rMS-RPBEl gives MoPt2Zn (P4/mmm, no. 123) a V/N of 15 Å3/atom.

PET-OMat-S (machine-learned potential) predicts that Au2PdIn (I4/mmm, no. 139) has a V/N of 18 Å3/atom.

r2SCAN gives Fr2Rb2Cu3AgTe4 (Cm, no. 8) a V/N of 34 Å3/atom.

GAM predicts that tetragonal barium peroxide ([100] axis strained uniaxially by -1%) has a V/N of 17 Å3/atom. In experiments on unstrained BaO2 (I4/mmm), the volume is 16.52 Å³/atom (diffraction).

r2SCAN+SOC predicts that BaPdInZn2 (I4mm) has a V/N of 24 Å3/atom.

HSE06 predicts that TiAg2Au (Fmmm, no. 69) (remark: doubtful) has a V/N of 18 Å3/atom.

AM05 gives Cs2VI3F (Immm, no. 71) a V/N of 36 Å3/atom.

Stillinger-Weber (force field) gives Cd4HgSe5 (R3m) a V/N of 28 Å3/atom.

r2SCAN+SOC gives PdAg3 (Pm-3m, no. 221) a V/N of 17 Å3/atom.

PBEsol gives Ag2Cu3 (C2/m, no. 12) a V/N of 14 Å3/atom.

MACE-MPA-0 (machine-learned potential) predicts that CdPbSSe (R3m, no. 160) has a V/N of 33 Å3/atom.

PET-OMAD-S (machine-learned potential) predicts that In6GaAlSb8 (R3m, no. 160) has a V/N of 33 Å3/atom.

HSE06 predicts that ScZnSn (Cmcm) has a V/N of 20 Å3/atom.

r2SCAN gives Ir2RhAl3 (Cmmm, no. 65) a V/N of 13 Å3/atom.

SevenNet-0+D3(BJ) (machine-learned potential) gives ZnTiO3 (zinc metatitanate) (Cmc21, no. 36) ([010] axis strained uniaxially by +3%) a V/N of 11 Å3/atom.

PBEsol predicts that YOsGe3 (I4mm, no. 107) has a V/N of 19 Å3/atom.

MS1 gives BiSb3O8 (C2, no. 5) a V/N of 13 Å3/atom.

MS2 gives MgCdO2 (R-3m, no. 166) ((0001) in-plane biaxial strain of +2%) a V/N of 11 Å3/atom.

PBEsol gives HfRuCoGa (F-43m, no. 216) a V/N of 14 Å3/atom.

SevenNet-l3i5 (machine-learned potential) gives PtCoO2 delafossite (at 15 gigapascals) a V/N of 10 Å3/atom.

OFR2 gives SrS2 (strontium disulfide) (Immm, no. 71) a V/N of 26 Å3/atom.

GFN1-xTB (tight binding) gives WMoS4 (P-6m2, no. 187) ((0001) in-plane biaxial strain of +3%) (remark: doubtful: it relaxed to a cell whose proportions differ from the given one's by over 8%) a V/N of 18 Å3/atom.

HSE06 predicts that MnP-type platinum monogermanide (Pnma, no. 62) has a V/N of 16 Å3/atom. In the lab, it shows a volume of 16.14 Å³/atom (diffraction).

PBEsol predicts that In2Ga2PSb3 (Cm, no. 8) (at 6 gigapascals) has a V/N of 27 Å3/atom.